First-principles data

- Cl solute at the Σ7(21-30)[0001] STGB in hcp Ru, 0.61 nm² per solute atom: DFT (PBEsol) (remark: the same calculation in r2SCAN missed its lab check) segregation energy from a substitutional site in bulk Ru (negative if bound) (most stable site) -2.10 eV
- intermetallic Sr3Ir4Sn4 (space group I-43m), r2SCAN-optimized geometry: r2SCAN+SOC + Boltzmann transport with a constant mean free path (remark: not checked against measurements) transverse orbital magnetoresistance Δρ/ρ (averaged over three axes, with field times mean free path at 100 T nm) 3.3 %, transverse orbital magnetoresistance Δρ/ρ (averaged over three axes, with field times mean free path at 1000 T nm) 84 %, longitudinal orbital magnetoresistance Δρ/ρ (averaged over three axes, with field times mean free path at 100 T nm) 1.7 %, longitudinal orbital magnetoresistance Δρ/ρ (averaged over three axes, with field times mean free path at 1000 T nm) 26 %
- low-density amorphous InGaZnO4 (5.24 g/cm³), Zn atom (neighbours O at 1.93, 1.96, 2.05 and 2.18 Å; nearest metal Ga at 2.78 Å; 3.12 Å from the defect) at interstitial H (charge +1; as a hydroxyl; nearest metals In at 2.6 Å, In at 2.7 Å, Ga at 3.0 Å, Ga at 3.1 Å and Zn at 3.1 Å): r2SCAN ΔSCF (remark: not checked against measurements; a learned potential made the glass; without the cell's charged background, about 0.2 eV higher per unit of positive charge) core-level Zn 2p binding-energy shift (relative to its element's mean in the defect-free film) 0.63 eV
- Si(110) surface covered with adsorbed hydrogen, reaction GaCl3(g) + H* → GaCl2* + HCl(g) (exchange with a surface group; the two bonds swap partners) at a surface Si atom, 1.25 nm² supercell: transition-state theory on rev-vdW-DF2//r2SCAN+rVV10 (remark: not checked against measurements; a higher saddle may lie on the way; other bonds change too) log10 of the rate constant of crossing the barrier in s⁻¹ (from the adsorbed state, 800 °C) 7.0, log10 of the rate constant of crossing the barrier in s⁻¹ (from the adsorbed state, 1000 °C) 8.0
- intermetallic Al2NiSc (space group Cmcm): RPBE lattice constant a 4.0472 Å, lattice constant b 9.6235 Å, lattice constant c 6.7565 Å
- GaAs (gallium arsenide) (space group F-43m), Sb_As at the (111) intrinsic stacking fault, q = 0, with respect to the same defect in the bulk: PBEsol on rescaled r2SCAN geometries (VASP) (remark: not checked against measurements) site energy (0.4 Å from the fault's middle towards the anion face, in hexagonal stacking) -0.025 eV, site energy (2.9 Å from the fault's middle towards the cation face, in hexagonal stacking) -0.016 eV
- gas-phase dissociative electron attachment e⁻ + GaH(NMe3) → GaH⁻ + NMe3: PBE0-D3(BJ)//ωB97X-D3(BJ) (remark: not checked against measurements) thermochemical threshold energy at 0 K 0.41 eV
- thermally activated atomic layer deposition of Mo3Si on the Si termination of Mo3Si(110) by alternating exposure to Mo[N(CH3)2]4 and then Si2H6, doses: 10 Pa for 2 s then 100 Pa for 10 s, with 5 s purges: a mean-field microkinetic model on optB88-vdW//rev-vdW-DF2 (worse than guessing on published processes) (remark: this model missed its lab check; growth from the precursor alone may be false; the model has no sink for the precursor's carbon, so any that stays limits growth; saturation is unsure, as dense layers rebuild the surface; unlimited, CVD-like growth from an endless supply of gas, off the film's composition, with solid C favoured; the precursor alone deposits more if its residues can form a compound) net Mo growth per cycle (200 °C) 0.67 atoms/nm², net Si growth per cycle (200 °C) 1.3 atoms/nm², net Mo growth per cycle (400 °C) 0.18 atoms/nm², net Si growth per cycle (400 °C) 0.35 atoms/nm²
- adsorbate-free wurtzite ZnO(10-10), reaction Zn* + AlCl3(g) → [1 Al in Zn's place, with 1 Cl adsorbed]* + ZnCl2(g) at a top Zn atom (originally bonded to 3 O), 1.34 nm² supercell: HSE06-D3(BJ)//r2SCAN+rVV10 (remark: not checked against measurements) reaction energy of the conversion -2.59 eV
- gaseous Si(SiCl3), name: (trichlorosilyl)silicon: ωB97M-V//ωB97X-D3(BJ) Si 3p share of the extra electron's orbital in the relaxed anion 91 %, Cl 3p share of the extra electron's orbital in the relaxed anion 5 %, root-mean-square radius of the extra electron's orbital in the relaxed anion 1.9 Å
- an isolated pair of neutral Cd and Te atoms, lowest electronic state found, head-on collision, by centre-of-mass energy: scalar-relativistic Hartree-Fock (remark: not checked against measurements) distance of closest approach (at 1000 eV) 0.730 Å, distance of closest approach (at 3000 eV) 0.527 Å
- zinc-blende Si0.5Ge0.5 (space group F-43m), (O_i–P_Ge) defect complex, an ordered alloy, charge -1, atom: P with 4 Si at 2.28 to 2.39 Å and 1 O at 2.59 Å, part of the defect: PBEsol ΔSCF on r2SCAN geometries (remark: such values missed their lab check, which had only other elements; one k-point can split like atoms by about 0.3 eV; less sure, as charge may have moved towards the hole) core-level P 2p binding-energy shift (relative to P on Ge's site at charge +1) -1.19 eV
- reaction H2* + O* → OH* + H* on Si-terminated tetragonal WSi2(112): rev-vdW-DF2 (remark: the surface itself rearranges) H-H distance in the transition state (breaking bond) 0.95 Å, H-O distance in the transition state (forming bond) 1.34 Å, magnitude of the transition state's imaginary frequency (rigid slab) 1041 cm-1, net Bader charge on the adsorbate in the transition state -1.56 e, zero-point correction to the forward barrier 0.04 eV
- aqueous reaction HOOCCOOH + Ga(OH)2(OGa(OH)2(H2O))(H2O) → Ga(OH)2(OC(O)(C(O)(OH)))(H2O) + Ga(OH)3(H2O), purely implicit solvation in pure water, undissociated molecules at 1 M: r2SCAN-D4/SMD//B3LYP-D4 (remark: checked against only a few measurements) Gibbs energy of reaction at 25 °C 17.1 kJ/mol
- gas-phase reaction BCl2(OtBu) → BCl(OtBu) + Cl: r2SCAN-D4//PBE0-D3(BJ) (remark: not checked against measurements) bond dissociation enthalpy at 298 K 479.3 kJ/mol
- bare m-HfO2(-111) surface, N atom (bonded to 2 C and Hf, and to Hf of the surface; one of 2 alike) of intact adsorbed Hf(NMe2)4, adsorbed at an areal density of 0.76/nm²: r2SCAN ΔSCF on r2SCAN+rVV10 geometries (remark: its lab check passed, but had no case like this) core-level N 1s binding energy (from the vacuum level of the adsorbate-free surface, calibrated to one measured line) 402.83 eV
- 4H-SiC (space group P63mc), interstitial Fe, net spin 2 μB at charge +2 and 3 μB at charge +1, in a metastable form at charge +2: HISS (remark: a lower electronic state was found; such values missed their lab check) relaxation energy (charge +2, from the geometry of charge +1) 0.46 eV, Huang Rhys factor (charge +2, from the geometry of charge +1) 7.4, effective phonon energy (charge +2, along the +2/+1 configuration coordinate) 57 meV, relaxation energy (charge +1, from the geometry of charge +2) 0.46 eV, Huang Rhys factor (charge +1, from the geometry of charge +2) 7.5, effective phonon energy (charge +1, along the +2/+1 configuration coordinate) 55 meV
- the first transition state in the aqueous oxidation of the Si-Si bond of SiH2(OH)-SiH(SiH3)2 (a cluster model of silicon) by H2O2, 3 further explicit waters, etchant at 1 mol/L, multistep oxidation; at this point: Si-O forms and H transfer: B3LYP-D4/C-PCM Si-Si distance (bond to the leaving group) 2.362 Å, magnitude of the imaginary frequency 246 cm-1, Si-O distance (forming bond) 1.975 Å, angle between the forming bond and the bond to the leaving group 86 degrees
- Al(Me-amd)(CH3) on the Al/Ni-terminated NiAl(110) surface, Me-amd: N,N'-dimethylacetamidinate: rev-vdW-DF2 C-C bond length within the adsorbate 1.49 Å
- amorphous phase of Nb2O5, reaction Nb-O + H2O → Nb-OH + H-O of one molecule with one Nb-O bond, minimum over the sampled bonds of this type: PBE0-D3(BJ) on r2SCAN+rVV10 geometries (remark: barely checked against measurements; a learned potential made the glass; probably about 0.2 eV too low, to judge by coupled cluster on molecules; the search is unsure in glasses with a metal; the molecule may have easier ways to react; the attacked bond doesn't fully break) transition-state energy (relative to the free gas and the empty glass) -0.23 eV
- In-Ga-Zn oxide (amorphous, 10:1:1 metal atomic ratio), Zn atom (bonded to 5 O; 2.29 Å from the defect) at interstitial H (charge -1; as a hydroxyl; nearest metals Zn at 2.3 Å, Ga at 2.4 Å, In at 2.6 Å, In at 2.6 Å and In at 2.9 Å): LAK on r2SCAN geometries (remark: such values missed their lab check; a learned potential made the glass; it may ionize in a larger cell; metals trap two of the electrons, and in HSE06 such forms are almost never as stable as charge +1; includes a lasting rearrangement of the glass) quadrupole coupling C_Q of ⁶⁷Zn -28.7 MHz
- reaction Mo(C6H6)2* → Mo(cyclo[CCHCHCHCHCH])(C6H6)* + H* on Mo(110) precovered with 11.4 O per nm², supercell area of 1.75 nm²: RPBE//rev-vdW-DF2 (remark: the layer rearranges into a higher form than its reference, and a lower one may exist; the layer has a lower arrangement that the search missed; the barrier may be too high, as the path starts above the reactants' lowest state) reverse activation barrier from the separately adsorbed products 1.52 eV
- Ga2O3 (amorphous), O atom (bonded to 3 Ga; 2.42 Å from the defect) at an O vacancy (charge 0; the missing O was bonded to 3 Ga; nearest metals Ga at 1.4 Å, Ga at 1.6 Å, Ga at 2.1 Å, Ga at 3.0 Å and Ga at 3.4 Å): DFT (r2SCAN) (remark: not checked against measurements; a learned potential made the glass; with the core hole its sign may differ) initial-state O 1s binding-energy shift (relative to its element's mean in the defect-free film) 0.17 eV, initial-state O 1s binding-energy shift (relative to the same atom without the defect) 0.35 eV
- Cu in place of one Ni atom in the top plane of the Ni-terminated δ-Ni2Si(100) surface, axes b < a < c: rev-vdW-DF2 height of Cu above the clean surface's top atoms 0.07 Å, displacement of Cu from the lattice site 0.08 Å, distance from Cu to the nearest Si 2.37 Å, distance from Cu to the nearest Ni 2.49 Å, Bader charge of Cu -0.01 e, largest displacement of a host atom 0.09 Å
- As dangling bond backed by one As atom, one Ga atom and one In atom near the Al2O3 interface with the As-terminated (001) face of In0.5Ga0.5As, 1.4 Å into the In0.5Ga0.5As from interface 2, the lower As-terminated (001) face of In0.5Ga0.5As against Al2O3, total charge 0, reaction: among the atoms of As• + H2O, a step that breaks O-H and forms As-H: hybrid DFT (HSE06) (remark: one path at one site in one model; the reactants have a lower arrangement; not checked against measurements) reaction energy (final less initial state) -0.07 eV
- a free-standing (210) film of 16 cation layers cut from rock salt (Fm-3m) MgO, 2×1 cell, with 2 H2O taken up on each face per 39 Å² cell: r2SCAN+rVV10 (remark: not checked against measurements) effective coordination number in cation layer 7 (counted from the surface, mean of both faces) 6.0, effective coordination number in cation layer 8 (counted from the surface, mean of both faces) 6.0
- diamond-cubic germanium, Al_i center: DFT (r2SCAN) Bader charge of the Al atom (defect charge +1) 1.20 e
- V_O with added F near the a-SiO2/a-InGaZnO4 interface, distance from interface 2 into the amorphous InGaZnO4: 6.3 Å: DFT (r2SCAN) (remark: one site in one model; an unsure charge correction; a lower structure may be missing; not checked against measurements) passivation reaction energy (negative if exothermic) exchanging atoms with F2 molecules (Fermi level at mid-gap of amorphous InGaZnO4) -3.39 eV, passivation reaction energy (negative if exothermic) from HF, releasing 1/2 H2 (Fermi level at mid-gap of amorphous InGaZnO4) -0.57 eV
- elementary step Zn(C2H5)2* + * → Zn(C2H5)* + C2H5* on Co(0001): harmonic transition-state theory on optB88-vdW//rev-vdW-DF2 (remark: the same calculation in rev-vdW-DF2 missed its lab check on barriers; it probably has a faster way to split; no saddle, as the path falls straight to the products; a reactant or product has no intact minimum) log10 of the backward rate constant in s⁻¹ (300 °C, per site at unit coverages) 6.8
- clean Cu(111), ordered monolayer of the phosphonic acid C11H26NO3P (R-PO(OH)2 → RPO3H* + ½ H2, R = 11-aminoundecyl), 5.21 × 10¹⁴ molecules/cm², 2 per cell: rev-vdW-DF2 (remark: this kind of calculation missed its lab check; such changes were mostly too negative) change in work function on coating -0.94 eV
- adsorbed cyclo[C(CH2CH3)(SiI3)CHCHCHCH] on the Si-terminated CoSi2(111) surface: detailed balance with unit sticking on optB88-vdW//rev-vdW-DF2 (remark: the same calculation in rev-vdW-DF2 missed its lab check on binding energies) log10 of the desorption rate constant in s⁻¹ (200 °C) 8.9, log10 of the desorption rate constant in s⁻¹ (300 °C) 10.5, log10 of the desorption rate constant in s⁻¹ (400 °C) 11.6
- L10 PdHg: DFT (r2SCAN) lattice constant a 3.049 Å, lattice constant c 3.764 Å; vs measured: a = 3.021, c = 3.707 Å (diffraction)